(001) α-copper(II) orthovanadate surface, 6.1 Å film
functional: r²SCAN
net magnetic moment μ: 0.23 μB/atom

ZrTiN2 (P-3m1), neutral Zr vacancy (site 1 of 2), 48-atom cell
functional: r²SCAN
density of states within about 0.4 eV of the Fermi energy: 0.348 states/eV per atom

Hg2 S4 Se1 Zn3 (I-4m2)
functional: PBEsol
electron effective mass: 0.08 m₀

Bi2 S4 Sb4 Te5 (Cm), sheet, 1 layer
functional: rVV10
cleavage energy: 0.39 J/m^2

sulvanite-type copper tantalum telluride
functional: r²SCAN
calculated widest band gap in the vicinity of the Fermi level: 1.315 eV
calculated gap between the highest occupied and lowest unoccupied levels: 1.315 eV

Mg6 Sc7 Zr1 (Amm2)
functional: PET-MAD-S 1.6 (machine-learned potential)
compression modulus: 47 GPa

As4 Ga4 S1 Zn1 (R3m)
functional: PBEsol
lowest zone-centre optic mode frequency (negative when imaginary): 42.29 cm-1

(010) ordered Mg0.5Zn0.5O surface (Pmc2_1), 5.6 Å film
functional: HSE06@PBE
calculated E_g: 3.80 eV
experiment: Mg0.5Zn0.5O (alloy, P63mc): band gap = 4.5 eV (film)

As2 Ca1 Mg4 P2 Sr1 (Cmmm)
functional: r2SCAN50
calculated E_g: 2.89 eV

Sn2 Ti1 V5 (P-4m2), Vac_{Ti}[0] defect, 32-atom cell
functional: r²SCAN
density of states within about 0.4 eV of the Fermi energy: 1.213 states/eV per atom

PdAu2Al6 (C2/m)
functional: optB88-vdW
density of states within about 0.4 eV of the Fermi energy: 0.330 states/eV per atom

Fe6 Sn6 Ti1 (P6/mmm), Sb_{Sn} defect (site 1 of 3), 1 in 18
functional: mBEEF
remark: not the ground state; doubtful: it includes the strain energy of another functional's geometry
substitutional energy: 0.11 eV